[HSE06] monoclinic HfO2 [P21/c], (010) surface, 10.3 Å film: VBM depth below vacuum = 4.6 eV
[PBE] InGaS₃ [R3c]: elastic constant C44 = 13.82 GPa, Poisson's ratio νH in the Hill approximation = 0.368, polycrystalline P-wave velocity = 4.811 km/s, vt (polycrystal) = 2.196 km/s, Debye temperature (elastic) = 268.2 K
[HSE06@PBE] ZrSnS4 [Pc], neutral Sn-on-Zr antisite, 24-atom cell: theoretical maximum gap around the Fermi energy = 1.091 eV, theoretical E_gap (HOMO-LUMO) = 1.091 eV
[PBE0@PBE] W3MoS7Te [Cm], sheet, 2 layers (remark: doubtful): VBM depth below vacuum = 5.2 eV
[r2SCAN] α-Sn [Fd3̄m], (111)-oriented surface, H-passivated thin film, t = 11.3 Å: z_max − z_min of the non-H nuclei in the slab = 8.394 Å, minimum interatomic distance excluding H atoms = 2.826 Å
[r2SCAN+D3(BJ)] Sn₃SSe₅ [Cm], sheet, layer number N = 1 (remark: doubtful): electron effective mass = 0.33 m_0
[PBE] rock-salt NaCl, neutral Cu interstitial, 32-atom supercell, Na-rich conditions: ΔEf = 4.0 eV
[PET-OMAD-S (machine-learned potential)] Ti₂NbN₃ [I4/mmm], (001)-oriented surface, 6.5 Å thick: surface energy = 1.3 J/m2
[PBE] β-Y2Si2O7 [C2/m], (110) surface, 10.8 Å film: VBM depth below vacuum = 6.3 eV
[PET-OMAD-S (machine-learned potential)] BiRuO₃ [R3c], neutral Bi-on-Ru antisite, pure-element reservoirs, 30-atom supercell: ΔEf = 0.4 eV
[PET-MAD-S 1.6 (machine-learned potential)] LiGaS2 [I-42d]: mean atomic volume = 20 Å3/atom; vs experiment: LiGaS2 (Pna21): volume = 20.01 Å³/atom (diffraction)
[r2SCAN] LaSO [Cmce], (110)-oriented surface, 10.7 Å thick: ⟨dNN⟩ = 2.220 Å, slab thickness between the outermost nuclei = 9.955 Å, minimum interatomic distance = 2.097 Å